Computed values

compound & space group & case & theory & remark & result & expt. \\
\hline
MgTe & F-43m & Na substituting for Mg, 1 in 16 & DFT (LDA) & doubtful: the moment doesn't fit the electron count, so bands are partly filled on this k-mesh & calculated largest spacing between adjacent energy levels near the Fermi level 1.991 eV; calculated gap between the highest occupied and lowest unoccupied levels 0.000 eV & undoped MgTe (F-43m): band gap = 3.5 eV (quoted in the Experimental column of Table 1) \\
hexagonal Gd2O2S(10-11) slab & - & slab thickness = 5.9 Å & HISS & - & VBM depth below vacuum 2.57 eV & - \\
Cd7S6Se & P1, no. 1 & indium at the cadmium position (InCd) (site 4 of 7), 1 in every 14 substituted & DFT-PBEsol & - & calculated largest spacing between adjacent energy levels near the Fermi level 0.693 eV; calculated gap between the highest occupied and lowest unoccupied levels 0.000 eV & - \\
ilmenite-type ZnTiO3(10-11) slab & - & slab thickness = 8.4 Å & DFT-HSE06 & - & calculated minimum direct band gap 4.595 eV & bulk ZnTiO3 (R-3): band gap = 3.06 eV \\
Sr5Sn2 & C2/c & (001) surface, 8.4 Å film & DFT-HSE06 & doubtful: this k-mesh is coarse for a metal & VBM depth below vacuum 2.95 eV & - \\
Hf4SnGe(101) slab & P4/mcc, no. 124 & slab thickness = 8.4 Å & DFT-HSE06 & - & WF 3.59 eV & - \\
Cd5S3SeTe(010) slab & Imm2, no. 44 & slab thickness = 4.3 Å & HISS & - & calculated minimum direct band gap 2.654 eV & - \\
V2NbTa2C5 & I4/mmm & (110) surface, 4.3 Å film & DFT-r2SCAN & - & E_surf 1.63 J m-2 & - \\
Mg3La4Sc & P4/mmm, no. 123 & - & PET-OMat-S (machine-learned potential) & - & lowest optical-branch frequency at the BZ center (negative for an imaginary mode) 48.02 cm⁻¹ & - \\
In3Al2P3Sb2 & Cm & - & PBEsol+D3(BJ) & - & calculated minimum direct band gap 0.422 eV & - \\
BaH4O2Br2 & C2/c & neutral H vacancy (site 2 of 2), 36-atom cell & DFT-r2SCAN & - & total spin moment m_s of the cell 1 Bohr magnetons; maximum atom-resolved spin moment 0.300 Bohr magnetons & - \\
Pt2SSe3 & Cm & sheet, 2 layers & BEEF-vdW & doubtful & VBM depth below vacuum 5.69 eV & - \\
Cd2GeAs4 & Pnma & Pd substituting for Cd, 1 in 8 & SevenNet-l3i5 (machine-learned potential) & - & substitution energy 0.11 eV & - \\
Fe3CoPt2Ni2 & Pmmm & neutral Ni vacancy (next to 8 Fe and 4 Pt), 32-atom cell & DFT-r2SCAN & - & average outward relaxation of the first-neighbor shell around the defect -0.005 Å; largest displacement of a host atom 0.088 Å & - \\
TiAlV2C4(010) slab & C2/m, no. 12 & slab thickness = 4.4 Å & MACE-MPA-0 (machine-learned potential) & doubtful & E_surf 2.53 J m-2 & - \\
In4GaP4Sb & Imm2, no. 44 & - & HSE12s+SOC & - & calculated minimum direct band gap 0.637 eV & - \\